formula	space group	system	lab value	method	remark	result
LuCuO2	R-3m	+2% biaxial strain in the (10-10) plane, other dimensions held	-	r2SCAN	-	total energy per atom referenced to zero strain 12.54 meV per atom; avg. in-plane stress (+ = tension) 6.636 GPa
GaVO₄	#227	-	-	AK13	-	computed band gap 3.41 eV
LiSb₃O₄Cl₂	#38	+3% biaxial strain in the (100) plane	-	r2SCAN+rVV10	-	computed band gap 2.29 eV
HfPt₄S₁₀	#12	-	-	r2SCAN+rVV10	-	harmonic mean of the directional hole effective masses 2.131 mₑ
TiTaNbIr	#216	-1.5% biaxial strain in the (001) plane	-	MS1	-	volume per atom 15.7 Å³ per atom
YSc₂InN₄	#139	-	-	LAK	doubtful: it includes the strain energy of another functional's geometry	formation energy per atom -1.44 eV/atom
ZnIn₄As₄S	#160	-	-	LDA	-	computed band gap 0.00 eV
In3AlAs2Sb2	Fmm2	-	-	MGGAC	-	computed minimum direct energy gap 1.018 eV
LiS	P-1	-	-	PBEsol	-	volume per atom 17.2 Å³ per atom
Mg₂ZnSe₂Te	#119	-	-	PET-OMat-S (machine-learned potential)	without LO-TO splitting	top zone-centre optical mode 310 cm^-1
KTlSeS	#46	+2.25% uniaxial strain along [010]	-	r2SCAN	-	length of lattice vector a 7.016 Å; cell parameter along the b axis 8.180 Å; unit-cell parameter c 7.941 Å; crystal density 5.167 g/cm3; average nearest-neighbor distance 2.814 Å; minimum first-shell coordination distance d_min of Tl 2.585 Å
SOCl₂	#11	-	-	HSE06+D3(BJ)	-	formation energy per atom -0.67 eV/atom
Mg₂FeH₆	#225	-	volume = 7.38 Å³/atom (diffraction)	PBEsol	-	volume per atom 7.1 Å³ per atom
OsRuFe₂P₈	#12	-	-	r2SCAN0	-	computed minimum direct energy gap 2.409 eV
RbNa5H6	P-62m	-	-	PBEsol	-	highest Γ-point phonon frequency of the simulation cell 960.8 cm^-1
TiAgIn	#216	-	-	HSE06	-	volume per atom 20.7 Å³ per atom
InAl4P5	I-4	-	-	DD-r2SCANH	-	computed minimum direct energy gap 3.068 eV
Ca3Cd	Pm-3m	-	-	PBEsol+D3(BJ)	doubtful	average Fermi velocity 2.485 10⁵ m/s
AuGaSSe	#186	-	-	HSE06+D3(BJ)	-	DOS within ~0.2 eV of EF 0.558 states/eV per atom
NaPbTlBr6	P312	-	-	HSE06	-	me* 0.69 mₑ
Al₂GeTe	#122	+2.25% shear strain between [100] and [001]	-	PBEsol	-	computed minimum direct energy gap 0.943 eV
Pd₉Al₂Sn	#164	-	-	PBEsol	doubtful: the cell and its end members may not have kept one structure	mixing energy relative to Pd₃Sn and Pd₃Al in the Pm3̄m structure 11.66 meV per atom
TiSi₅Mo₂Ru₄	#139	-	-	LDA	-	volume per atom 12.9 Å³ per atom
Y₂PtAl	#38	-	-	BEEF-vdW	-	volume per atom 23.8 Å³ per atom